Formula  Symmetry  Case  Method  Remark  ω_max(Γ) [1/cm]  experiment
In2AsBi  I-42d  -  DFT-r2SCAN  without LO-TO splitting  206  -
L12 TiPd3  Pm-3m  +2% (001) biaxial strain  WC  without LO-TO splitting  224  -
PtCu3  Pm-3m  +2% uniaxial strain along [110]  DFT-PBEsol  without LO-TO splitting  240  -
white tin (Sn)  -  -3.6% uniaxial deformation along [100]  PET-OMat-S (machine-learned potential)  without LO-TO splitting  114  Sn (β-Sn, I41/amd): highest zone-centre phonon 126.6 cm⁻¹ (Γ5 mode, zero-pressure value of fit to pressure data, Raman spectroscopy)
atokite (Pd3Sn)  -  -1.5% (111) biaxial strain  PET-OMAD-S (machine-learned potential)  without LO-TO splitting  220  -
NaBZrO4  I-4  -  HISS  without LO-TO splitting  970  -
RbH2I  Pmmn  -  rVV10  without LO-TO splitting  4204  -
RbCrSe2  I-4m2  -  SevenNet-0 (machine-learned potential)  doubtful: it relaxed to a cell whose proportions differ from the given one's by over 8%; without LO-TO splitting  215  -
Ta6Nb  R-3  -  DFT-PBEsol  without LO-TO splitting  167  -
W3MoSe8  P-6m2  +2.4% (0001) biaxial strain  GFN1-xTB (tight binding)  doubtful: it relaxed to a cell whose proportions differ from the given one's by over 8%; without LO-TO splitting  299  -
Hg2Zn3S2Te3  Imm2  +2% uniaxial deformation along [100]  Stillinger-Weber (force field)  without LO-TO splitting  408  -
NaLi2BiCl6  R3  -  PET-OMat-S (machine-learned potential)  without LO-TO splitting  261  -
CaGe3S4  Pm  +2.4% biaxial strain in the (010) plane  rVV10  without LO-TO splitting  257  -
γ-Ge3N4  Fd-3m  +2% uniaxial strain along [001]  PET-OMAD-S (machine-learned potential)  without LO-TO splitting  808  unstrained Ge3N4 (Fd-3m): highest zone-centre phonon 854 cm⁻¹ (polycrystal, Raman)
CoPtGe  F-43m  -  DFT-PBEsol  without LO-TO splitting  262  -
ScGaN2  P2/m  +2.4% biaxial strain in the (100) plane, other dimensions held  DFT-r2SCAN  without LO-TO splitting  680  -
Pb2SnSe2Te  P-3m1  +4.5% (10-10) biaxial strain  DFT-r2SCAN  without LO-TO splitting  134  -
Bi2S2Se  R-3m  +1.6% uniaxial deformation along [1-100]  r2SCAN+D3(BJ)  without LO-TO splitting  257  -
Sr2Cu2HgO2Se2  I4/mmm  -  DFT-HSE06  without LO-TO splitting  578  -
GeSiO4  P21/c  -  DFT-r2SCAN  without LO-TO splitting  905  -
LaPtSi  I41md  biaxially strained by -1.5% in the (001) plane, cell otherwise fixed  DFT-PBEsol  without LO-TO splitting  358  -
Hf3NbBi2P2  P3m1  -  DFT-PBEsol  without LO-TO splitting  407  -
C6H4ClNO2  P1  external pressure of 2 GPa  r2SCAN+D3(BJ)  without LO-TO splitting  3236  -
InFeB2O6  R-3  -  MACE-MPA-0 (machine-learned potential)  not the ground state; without LO-TO splitting  1134  -